{"compound": "GaGeSe", "space_group": "R3̄m", "method": "r2SCAN+rVV10", "shear modulus [GPa]": 24, "Young's modulus [GPa]": 60}
{"compound": "GeSc₆Te₅", "space_group": "C2/m", "method": "r2SCAN+rVV10", "shear modulus [GPa]": 39, "Young's modulus [GPa]": 99}
{"compound": "AlCa₃Sb₃", "space_group": "Pnma", "method": "DFT (r2SCAN)", "shear modulus [GPa]": 27, "Young's modulus [GPa]": 65, "experimental value": "shear modulus 24.6 GPa (polycrystal, 300 K, ultrasonic sound velocities)"}
{"compound": "O₅STi", "space_group": "C2/c", "method": "DFT (r2SCAN)", "shear modulus [GPa]": 48, "Young's modulus [GPa]": 117}